C2H2BClF3N (P-1): calculated and measured properties

### Volume
| source | value | notes |
|---|---|---|
| r²SCAN+D3(BJ)-ATM | 12.21 Å³/atom | calculated |
| r²SCAN+D3(BJ) | 12.12 Å³/atom | calculated |
| rVV10 | 12.16 Å³/atom | calculated |
| HSE06+D3(BJ) | 12.84 Å³/atom | calculated |
| r²SCAN+rVV10 | 11.84 Å³/atom | calculated |
| measured | 12.98 Å³/atom | 173 K, diffraction |